DFT results

We ran PET-OMat-S (machine-learned potential) on CoNiAgAl3 in P4mm and found that its total energy with respect to the I4/mmm configuration with 100% unlike-atom pairs is -13.94 meV/atom.
We ran PBEsol on Mg2AlVO6 in R3 and found that its reciprocal of the direction-averaged inverse hole effective mass is 1.337 m_e, its isotropic shear modulus μ (Hill approximation) is 89.38 GPa, its E_Hill is 228.6 GPa, its second-order elastic constant C11 is 333.7 GPa and its second-order elastic constant C12 is 135.6 GPa.
We ran MS-PBEl on Sn7Ir2Ca in I4/mmm, #139 and found that its density of states within about 0.2 eV of the Fermi energy is 0.390 states/eV per atom.
We ran LDA on β-Mg2SiO4 and found that its calculated smallest valence-to-conduction band gap at the same k-point is 4.807 eV. Measurements on Mg2SiO4 (Pnma) find an optical gap of 8.4 eV (optical absorption and reflectivity).
When MnRb2CsO4 in I-42m, #121 (at 1.5 GPa) is calculated with r2SCAN, the highest spin magnetic moment among all atomic sites is 1.557 Bohr magnetons.
When OsWKO6 in P312, #149 is calculated with PET-OMat-S (machine-learned potential), the B0 is 45 GPa.
When BiScBa2N6 in P4/mmm, #123 (+2.4% uniaxial strain along [110], other dimensions held) is calculated with MGGAC, the density of states within about 0.2 eV of the Fermi energy is 1.080 states/eV per atom.
We ran PET-OMat-S+D3(BJ) (machine-learned potential) on AlS2 in P-1, #2 (remark: doubtful: it relaxed to a cell whose proportions differ from the given one's by over 8%) and found that its B0 is 25 GPa.